According to HISS, Sc4ZrTi3In4 (C2/m, monoclinic) (remark: doubtful: the cell isn't fully relaxed) has a calculated band gap of 0.00 eV.
According to HSE, GaPS2TeSe (P1) has a calculated band gap of 2.10 eV.
According to HSE, TiIrGe (P-6m2) (+1.5% uniaxial strain along [0001]) has a calculated band gap of 0.00 eV. In the lab, unstrained TiIrGe (Pnma) shows a band gap of 0 eV (a metal, no gap).
According to B1WC, cubic calcium metasilicate perovskite (under biaxial strain of +4.5% in the (110) plane) has a calculated band gap of 4.46 eV.
According to WC, SrPtCu (P-6m2, hexagonal) (cell parameters taken from SrPtZn) has a calculated band gap of 0.00 eV.
According to HSE06+D3(BJ), TiSnS4 (P3m1, trigonal) has a calculated band gap of 1.25 eV.
According to HSE, LaMg2Zn2 (I4/mmm) has a calculated band gap of 0.00 eV.
According to r2SCAN+D3(BJ), SiGeN2O (P2_1, monoclinic) has a calculated band gap of 4.47 eV.
At the HSE level, Mg4ZnS3Se2 (R3m, rhombohedral) (under biaxial strain of -1% in the (0001) plane) shows a calculated band gap of 3.27 eV.
At the HSE06+D3 level, GaCl2I (C2/m, monoclinic) shows a calculated band gap of 4.15 eV.
At the HISS level, cesium silver indium chloride double perovskite (Fm-3m, cubic) shows a calculated band gap of 3.09 eV.
According to r2SCAN0, Sr2HfZrO6 (I4/m, tetragonal) has a calculated band gap of 6.55 eV.